DFT results

Compound  Symmetry  System  Functional  Remark  Atomic volume [A^3/atom]  experiment
Y2Mn2Ga2B  C2/m, monoclinic  -1% (100) biaxial strain  PET-OMAD-S (machine-learned potential)  -  16.1  -
Sn3Si5C6Ge2  P3m1, trigonal  +0.8% (0001) biaxial strain  rev-vdW-DF2  -  15.3  -
MgZrCuRh  P-42m, tetragonal  -  DFT (r2SCAN)  -  16.4  -
MgCdPbHgSe4  I-4  at 4.5 GPa  vdW-DF2  -  30.8  -
Cr3Si-type trimolybdenum silicide  -  -  DFT (r2SCAN)  -  14.6  volume = 14.61 Å³/atom (diffraction)
MoNi3  P63/mmc  -  DFT (r2SCAN)  -  11.6  MoNi3 (Pmmn): volume = 11.90 Å³/atom (diffraction)
Cs4AuH3  Fmmm, orthorhombic  atomic ordering with Fmm2 symmetry  DFT (PBEsol)  -  34.7  -
C6H10Br2N2Pt  P2_1/c, monoclinic  P = 4 GPa  rVV10  -  9.7  C6H10Br2N2Pt (P21/c) at ambient pressure: volume = 12.18 Å³/atom (190 K, diffraction)
C6H8O2  C2/c, monoclinic  P = 8 GPa  PET-OMat-S+D3(BJ) (machine-learned potential)  -  6.7  C6H8O2 (C2/c) at ambient pressure: volume = 9.31 Å³/atom (150 K, diffraction)
Zr2RuSi3  P6_3/mmc, hexagonal  -  vdW-DF3-opt1  -  15.2  -
wurtsalt ZnZrN2  P3m1, trigonal  -  DFT (PBEsol)  -  12.1  -
BaLaS2Cl  P4/nmm, tetragonal  -  DFT (r2SCAN)  -  29.4  -
In4C2SSe  I-4  -  MS2  -  21.2  -
Ge2Si  I4/mmm, tetragonal  starting from the MoSi2-type structure  SCAN  -  18.2  -
Pt2In  P6_3/mmc, hexagonal  -  OFR2  -  16.7  -
C14H8ClNO2  P212121  at 3 GPa  MACE-MPA-0+D3(BJ) (machine-learned potential)  doubtful: it relaxed to a cell whose proportions differ from the given one's by over 8%  9.6  C14H8ClNO2 (P212121) at ambient pressure: volume = 10.99 Å³/atom (294 K, diffraction)